r2SCAN+rVV10 run on CsSb(0 0 1) slab [No. 19] finished: surface energy = 0.22 J/m²
r2SCAN run on Ga5Ge3 [No. 10], spin polarization neglected finished: calculated density = 5.49 g/cm³, cohesive energy (E_coh) = 3.19 eV/atom, DOS(EF) = 0.183 per eV per atom
r2SCAN run on Sc3WN5 [I-4m2] finished: theoretical energy band gap = 0.00 eV
r2SCAN run on Al3Hf2Mn(02-21) slab [No. 166] finished: work function = 3.91 eV
r2SCAN+rVV10 run on HfTa2Se4 [Pnnm] finished: magnetic moment = 0.00 μB per atom
r2SCAN run on BaO2Zr [No. 156] finished: atomic volume = 17.2 Å³ per atom
r2SCAN+rVV10 run on Mo3O8Sn2 [No. 160], spin polarization neglected finished: calculated density = 5.66 g/cm³, cohesive energy (E_coh) = 5.59 eV/atom
r2SCAN run on O3PRb [No. 15] finished: ΔEf = -2.30 eV/atom; vs lab value: O3PRb (P21/c): formation enthalpy -1237 kJ/mol, or -2.565 eV/atom (298.15 K, National Bureau of Standards evaluation of decomposition pressures)